Calculated properties

tetragonal Li2ZnSnS4 in I-42m, -0.75% strain applied along the [100] axis
functional: DFT (LDA)
theoretical direct gap Eg,dir: 1.543 eV
experimental value: unstrained Li2ZnSnS4 (Pc): band gap = 2.87 eV (powder, diffuse reflectance)

monoclinic ordered Mg0.25Cd0.25Zn0.5O in Cm, +3% strain applied along the [010] axis
functional: PW91
theoretical VBM–CBM gap: 0.9 eV

FeZnC2O6 in P-1
functional: DFT (r2SCAN)
net magnetic moment μ: 0.4 Bohr magnetons per atom

tetragonal ordered Ba0.5Sr0.5HfO3 in P4/mmm, +1.6% equibiaxial strain in (110)
functional: PET-OMat-S+D3(BJ) (machine-learned potential)
ΔE vs. the undeformed cell: 5.762 meV/atom
mean in-plane stress (negative in compression): 5.117 GPa